First-principles data

[HSE06] CuAu-type IrNb, -1.6% biaxial strain in the (110) plane: volume per atom = 15.4 Å3/atom [experiment: unstrained IrNb (P4/mmm): volume 15.66 Å³/atom (diffraction)]
[PBEsol] RhAsSe (space group Pmn2_1): volume per atom = 17.9 Å3/atom
[LDA] Ga4PAs2Sb (space group P-42m): volume per atom = 23.0 Å3/atom
[HSE06] ZnHg2BeTe4 (space group R3m), +2.4% biaxial strain in the (10-10) plane: volume per atom = 31.2 Å3/atom
[r²SCAN] PbOsVLi (space group F-43m): volume per atom = 15.5 Å3/atom
[HSE06] CSi3 (space group P-3m1): volume per atom = 14.6 Å3/atom
[LDA] Cd2HgS2Te (space group P3m1): volume per atom = 26.8 Å3/atom
[HSE06] TaCa2N3 (space group C2/c): volume per atom = 15.3 Å3/atom
[PBEsol] BeS (space group P4_2/mnm): volume per atom = 14.9 Å3/atom
[r²SCAN+D3(BJ)] spinel Al2CdO4: volume per atom = 10.4 Å3/atom
[LAK] PbNiRhCd (space group F-43m): volume per atom = 18.1 Å3/atom
[PET-OMAD-S (machine-learned potential)] K2Te5 (space group C2/m): volume per atom = 35.7 Å3/atom
[PBEsol] RuLiZn2 (space group Fm-3m): volume per atom = 13.0 Å3/atom
[r²SCAN] In6NP2As3 (space group P3m1), -1% biaxial strain in the (0001) plane: volume per atom = 24.9 Å3/atom
[MACE-MPA-0 (machine-learned potential)] Au2Nb3 (space group I4/mmm), +1.2% biaxial strain in the (001) plane: volume per atom = 18.1 Å3/atom [experiment: unstrained Au2Nb3 (I4/mmm): volume 17.34 Å³/atom (diffraction)]
[PBEsol] CuLu2La (space group P4mm): volume per atom = 25.1 Å3/atom